Calculated properties

crystal, space group, system, measured, theory, result
Al3PAs2, P3m1, "+2% biaxial strain in the (10-10) plane, other dimensions held", -, GFN1-xTB (tight binding), "energy difference ΔE with respect to the unstrained lattice 8.142 meV/atom; average in-plane normal stress (+ tensile, − compressive) 2.874 GPa"
cubic HfPdSi, #216, -, -, r2SCAN, hole effective mass m_h* harmonically averaged over directions 0.473 m0; modulus of rigidity (Hill average) 66.58 GPa; modulus of elasticity (Hill average) 175.3 GPa; C11 218.2 GPa; C12 129.2 GPa
tetragonal ZrTaC2, #129, 2 + 2 superlattice, -, PBE, calculated E_gap 0.00 eV
cubic BAs, -, +0.75% biaxial strain in the (001) plane, unstrained BAs (F-43m): volume 13.63 Å³/atom (diffraction), PET-OMAD-S (machine-learned potential), mean atomic volume 13.8 A^3/atom
tetragonal TiTa2C3, #139, -, -, PBEsol, basal-plane resistivity due to electron-phonon scattering at room temperature 14.74 uOhm cm; phonon-induced electrical resistivity in the c direction at room temperature 14.13 uOhm cm; electron-phonon coupling constant λ 0.546; mean free path of electrons at room temperature 6.100 nm
rhombohedral CuAl, #166, -, -, PET-OMAD-S (machine-learned potential), C44 39.52 GPa; Poisson's ratio from the Hill-averaged bulk and shear moduli 0.342; polycrystalline P-wave velocity 5.346 km s⁻¹; polycrystalline transverse sound velocity 2.620 km s⁻¹; Debye temperature from elastic constants 368.0 K
InN, F-43m, -, InN (P63mc): volume 15.39 Å³/atom (diffraction), SevenNet-0 (machine-learned potential), mean atomic volume 16.2 A^3/atom
hexagonal close-packed Re, -, at 5 GPa, -, r2SCAN, "average DOS within approximately ±0.2 eV of the Fermi level 0.734 states/eV per atom; direction-averaged Drude plasma frequency 7.781 eV; in-plane Drude plasma frequency 7.119 eV; Drude ħω_p (c-axis component) 8.960 eV; bulk resistivity × MFP, directional mean 5.993 10⁻¹⁶ Ω m²; in-plane ρλ product 7.152 10⁻¹⁶ Ω m²"
Li2CaPbO4, I-42m, -, -, PBEsol, static relative permittivity 12.2
tetragonal ordered AlAs0.5Sb0.5, #115, -0.75% biaxial strain in the (001) plane, -, PBEsol, hole effective mass m_h* harmonically averaged over directions 0.187 m0; modulus of rigidity (Hill average) 33.63 GPa; modulus of elasticity (Hill average) 85.82 GPa; C11 116.3 GPa; C12 26.97 GPa
trigonal CaAs2O6, #162, -, -, PET-OMAD-S (machine-learned potential), mean atomic volume 11.7 A^3/atom
tetragonal ordered Na0.5Li0.5Cl, #123, -, -, optB88-vdW, mixing enthalpy with respect to Fm-3m NaCl and Fm-3m LiCl 33.81 meV/atom
YAlN2, P3m1, -, -, PBEsol, ΔH_f -1.33 eV/atom
defect chalcopyrite HgAl2Te4, -, -, -, PBEsol, calculated E_gap 1.12 eV
GaAs, -, +1.2% uniaxial strain along [110], "unstrained GaAs (zincblende, F-43m): band gap 1.42 eV (298 K)", WC, calculated E_gap 0.27 eV
antifluorite Na2Te, -, -, -, PBEsol, Poisson's ratio from the Hill-averaged bulk and shear moduli 0.260; polycrystalline P-wave velocity 3.434 km s⁻¹; polycrystalline transverse sound velocity 1.956 km s⁻¹; Debye temperature from elastic constants 204.3 K